DFT results

formula, space group, system, functional, remark, result, experiment
CsZnBiBr6, #149, -, SevenNet-0 (machine-learned potential), -, GH 4.50 GPa; E_VRH 12.00 GPa; C11 23.55 GPa; C12 12.62 GPa; C13 8.29 GPa; C33 12.03 GPa, -
Cs2AgCl, P4/mmm, -, PBEsol, -, softest optical mode frequency at q = 0 (negative if unstable) 39.40 1/cm; mean electronic dielectric constant ε∞ 5.196; polarization-averaged long-wavelength refractive index 2.280, -
Ru3AlNi2, P3m1, -, PBEsol, -, "density 9.874 g cm⁻³; mean NN distance 2.506 Å; lattice parameter along the a axis 2.683 Å; c-axis length 12.07 Å; ⟨dNN⟩ (Al site, 12-fold coordination) 2.599 Å", -
Sr3V2O8, R-3m, -1.5% biaxial strain in the (10-10) plane, r²SCAN+SOC, -, total energy per atom referenced to zero strain 3.777 meV/atom; average of the two in-plane principal stresses (tension taken as positive) -2.932 GPa, -
HgSbO2I, #11, -, PBEsol, -, "speed of sound (shear waves, polycrystal) 1.428 km/s; θD from the mean sound velocity 166.5 K", -
stannite-type Cu2ZnSnS4, -, -, PBEsol, -, heat of formation -0.5 eV/atom, "Cu2ZnSnS4 (I-4): formation enthalpy = -468 kJ/mol (at 298 K, by reaction calorimetry from simple sulphides)"
Hf2IrPtCu2Al2, #115, -, PBEsol, -, atomic volume 15 A^3/atom, -
Ca2Cu4Te3Se, #8, 6 GPa, r²SCAN, without LO-TO splitting, highest optical phonon frequency at Γ 237 1/cm, -
LiCN, Pnma, -, r²SCAN, without LO-TO splitting, highest optical phonon frequency at Γ 2174 1/cm, -
Cd2Mg4SOTe4, C2, -, HSE06, -, calculated Eg 1.8 eV, -
Cu2HgSnSTe2Se, Cm, -, PBEsol, -, incompressibility 58 GPa, -
Pb4Cd2S3Se3, #12, -, evGW0@r²SCAN, -, calculated min. direct gap 1.192 eV, -
NbZr2, #191, -, SOGGA, -, mean density of states in a window of roughly ±0.2 eV centred on EF 1.253 states/eV per atom; mean Fermi velocity ⟨vF⟩ 3.331 10⁵ m/s, -
SrCaLa2Pt, P4/mmm, -, optB86b-vdW, doubtful: it includes the strain energy of another functional's geometry, heat of formation -0.4 eV/atom, -
BeS, #164, -, LDA, doubtful: it includes the strain energy of another functional's geometry, energy difference ΔE with respect to the wurtzite phase 131.8 meV/atom, -
rhombohedral As2Te3, -, -, LDA, -, softest optical mode frequency at q = 0 (negative if unstable) 50.70 1/cm, -
Ti4N2AsSb, #187, -, LAK, -, atomic volume 14 A^3/atom, -
NaCl-type SrO, -, -, r²SCAN, doubtful, average lattice thermal conductivity at room temperature 13.88 W/m·K; average κL at room temperature (isotopically pure) 13.93 W/m·K, thermal conductivity = 12 W/(m K) (300 K)
Ti3Ir2ZnGa2Al, #38, -, optB88-vdW, -, atomic volume 15 A^3/atom, -
CaRuCoAs2, I-4m2, -, PBEsol, -, atomic volume 17 A^3/atom, -
HfAlC2, #123, -2.4% uniaxial strain parallel to [001], r²SCAN, -, mean density of states in a window of roughly ±0.2 eV centred on EF 0.576 states/eV per atom; mean Fermi velocity ⟨vF⟩ 4.648 10⁵ m/s; total energy per atom referenced to zero strain 6.347 meV/atom; longitudinal stress in uniaxial tension (+) or compression (−) -7.687 GPa, -
Sr2RuInO6, #225, -, r²SCAN, not the ground state, "density 6.147 g cm⁻³; mean NN distance 2.136 Å; lattice parameter along the a axis 8.074 Å; ⟨dNN⟩ (In site, 6-fold coordination) 2.102 Å", -
Cd2Ge2AsP3, #5, -2% uniaxial strain parallel to [100], HSE06, -, calculated Eg 1.4 eV, -
ordered HfTe0.5Se0.5, #7, -, r²SCAN, -, Se–neighbour distance averaged over the 6 closest atoms 2.794 Å; Te–neighbour distance averaged over the 6 closest atoms 2.825 Å, -